PBE run on InGeSbTe4 (I-4m2), at 4 GPa finished: mean density of states in a window of roughly ±0.2 eV centred on E_F = 0.354 states/eV per atom
PBEsol0 run on tetragonal MgZrO3 (magnesium zirconate) (P4mm) finished: theoretical electronic band gap = 4.39 eV
r²SCAN run on monoclinic BaSrTi2O6 (BST50) (Pm) (remark: doubtful: it includes the strain energy of another functional's geometry) finished: formation energy per atom = -3.45 eV per atom
mBJ run on monoclinic Pb3As2O8 (C2) (remark: doubtful) finished: harmonic mean of the directional hole effective masses = 2.598 mₑ
PBEsol run on HfZr3C4 (Pm-3m), -2.4% biaxial strain in the (110) plane finished: crystal density = 8.537 g/cm^3, mean distance to the closest neighbouring atom = 2.271 Å, minimum first-shell distance around C = 2.271 Å, longest C bond length in the first coordination shell = 2.315 Å, ε_⊥ (normal to the (110) plane) = 1.355 %
PBE run on PbF4 (lead tetrafluoride), free-standing 2D crystal finished: minimum optical phonon frequency ω_min at the Γ point (imaginary modes negative) = 91.39 cm-1
vdW-DF run on monoclinic WMo3S3Te5 (Pm), at 1 GPa finished: volume per atom = 24.9 Å³/atom
PET-OMat-S (machine-learned potential) run on trigonal WHfS3Te (P3m1) (remark: doubtful: it includes the strain energy of another functional's geometry) finished: formation energy per atom = -0.80 eV per atom
PBE run on LuYAl2O6 (R32) finished: crystal density = 6.685 g/cm^3, mean distance to the closest neighbouring atom = 1.969 Å, lattice parameter a = 5.293 Å, lattice parameter c = 12.71 Å, average distance from the Lu site to its 3 nearest neighbors = 2.209 Å
LDA run on zincblende gallium(III) phosphide (F-43m) finished: theoretical min. direct gap = 1.663 eV; vs experiment: smallest direct gap 2.78 eV (zincblende, 300 K)
PBEsol run on trigonal MgZn3O4 (P3m1), -1% biaxial strain in the (0001) plane finished: lattice parameter a = 3.219 Å, lattice parameter c = 10.47 Å, crystal density = 5.027 g/cm^3, mean distance to the closest neighbouring atom = 1.966 Å, minimum first-shell distance around Mg = 1.953 Å, longest Mg bond length in the first coordination shell = 1.978 Å
PBE run on spinel mercury chromium sulfide, +1% uniaxial strain along [001] finished: total magnetic moment per atom = 0.86 Bohr magnetons per atom; vs experiment: unstrained HgCr2S4 (spinel, Fd-3m): saturation moment per atom 0.78 μB (in a saturating field, metamagnetic, spiral order in zero field)
SevenNet-l3i5 (machine-learned potential) run on cubic In4Bi3Sb (P-43m) finished: volume per atom = 39.3 Å³/atom
optB88-vdW run on monoclinic TaVH (Cm), -1% biaxial strain in the (001) plane finished: theoretical electronic band gap = 0.00 eV
EAM (force field) run on fluorite-type Al2Cu (Fm-3m), -3% biaxial strain in the (001) plane finished: volume per atom = 14.7 Å³/atom; vs experiment: unstrained Al2Cu (I4/mcm): volume 14.96 Å³/atom (diffraction)
PBEsol run on tetragonal HfTi3N4 (P4/mmm) finished: mean density of states in a window of roughly ±0.2 eV centred on E_F = 0.399 states/eV per atom
rev-vdW-DF2 run on orthorhombic Nb5MoN6 (Amm2), +2% uniaxial strain along [010] finished: mean density of states in a window of roughly ±0.4 eV centred on E_F = 0.238 states/eV per atom
r²SCAN run on trigonal GeSi2 (P-3m1), -2% biaxial strain in the (0001) plane finished: minimum optical phonon frequency ω_min at the Γ point (imaginary modes negative) = 76.80 cm-1
PBE run on TaCo2Al (P4/mmm) finished: crystal density = 10.49 g/cm^3, mean distance to the closest neighbouring atom = 2.527 Å, lattice parameter a = 2.807 Å, lattice parameter c = 6.542 Å, average distance from the Ta site to its 12 nearest neighbors = 2.716 Å
r²SCAN run on GaSbSTe2, free-standing 2D crystal finished: theoretical min. direct gap = 0.846 eV
PBE run on CdInAlO4 (R3m), +1% uniaxial strain along [0001] finished: average strain perpendicular to the loading direction = -0.366 %
rSCAN run on HfSSe, free-standing 2D crystal, +2.4% biaxial strain in its plane finished: minimum optical phonon frequency ω_min at the Γ point (imaginary modes negative) = 109.0 cm-1
PBEsol run on NaCl-type lithium bromide finished: crystal density = 3.643 g/cm^3, mean distance to the closest neighbouring atom = 2.705 Å, lattice parameter a = 5.410 Å, average distance from the Br site to its 6 nearest neighbors = 2.705 Å; vs experiment: density 3.464 g/cm³ (NaCl structure), a = 5.501 Å (NaCl structure, 299 K)
HSEsol run on tetragonal Ba2HgFeS4 (P4/mmm), +0.5% biaxial strain in the (110) plane finished: total magnetic moment per atom = 0.46 Bohr magnetons per atom
MACE-MPA-0 (machine-learned potential) run on rock-salt ScS (Fm-3m), +1% biaxial strain in the (001) plane finished: energy difference ΔE with respect to the unstrained lattice = 2.971 meV per atom, average in-plane normal stress (+ tensile, − compressive) = 2.591 GPa
GW (G0W0@PBE) run on ScAlO3 (R3c) finished: theoretical electronic band gap = 7.24 eV
PBE+D3(BJ) run on CdI2-type platinum diselenide finished: lattice parameter a = 3.771 Å, lattice parameter c = 4.806 Å, crystal density = 9.902 g/cm^3, mean distance to the closest neighbouring atom = 2.527 Å, minimum first-shell distance around Pt = 2.527 Å, longest Pt bond length in the first coordination shell = 2.527 Å; vs experiment: a = 3.73, c = 5.07 Å (CdI2 type, X-ray diffraction), density 9.53 g/cm³
PET-OMAD-S (machine-learned potential) run on GaAlN2 (P3m1), -2% biaxial strain in the (0001) plane finished: volume per atom = 10.6 Å³/atom
rev-vdW-DF2 run on tetragonal TaGe2 (tantalum digermanide) (I4/mmm), +1% uniaxial strain along [100] finished: mean density of states in a window of roughly ±0.2 eV centred on E_F = 0.291 states/eV per atom, ⟨v_F⟩ = 7.713 10⁵ m/s, energy difference ΔE with respect to the unstrained lattice = 0.967 meV per atom, uniaxial stress (tension positive) = 1.753 GPa
PBEsol run on Ru5Rh (P-3m1), -2.4% biaxial strain in the (0001) plane finished: mean density of states in a window of roughly ±0.4 eV centred on E_F = 0.908 states/eV per atom
PBE run on ZrSSe, free-standing 2D crystal finished: harmonic mean of the directional hole effective masses = 0.209 mₑ
LDA run on spinel LiV2O4, -4.5% uniaxial strain along [001] finished: total magnetic moment per atom = 0.31 Bohr magnetons per atom